First-principles data

With PET-OMAD-S+D3(BJ) (machine-learned potential), we obtain for Ag₄BrCl₂I (No. 82) an E_form of -0.34 eV atom⁻¹.

Calculations on Al₅TiZn₂ (No. 12) (-2% biaxial strain in the (010) plane) with HSE06 hybrid DFT yield a volume of 15.7 Å³/atom.

Calculations on tetraarsenic trisulfide (No. 166) with r2SCAN+D3(BJ) yield a volume of 21.0 Å³/atom. Experiment gives As4S3 (Pnma) a volume of 26.28 Å³/atom (diffraction).

With r2SCAN+rVV10, we obtain for molybdenum tetrabromide (No. 12) (+1.6% uniaxial strain along [001]) a first-shell Br bond distance (max.) of 2.653 Å.

With DFT-LDA, we obtain for Fe₃Zn (No. 71) a net magnetization of 1.56 μ_B/atom.

With r2SCAN meta-GGA, we obtain for LiNaBi2Te4 (Imma) (Imma order with 62% unlike pairs) an energy relative to the ordered P2/m structure of 63.33 meV/atom.

With r2SCAN+rVV10, we obtain for C₄H₂₀Cl₆Ir₂O₆ (No. 2) a calculated lowest direct bandgap of 2.447 eV.

Calculations on AgLa₂Pd₂ (No. 65) (-3% biaxial strain in the (001) plane) with CHGNet 0.3.0 (machine-learned potential) yield a volume of 24.5 Å³/atom.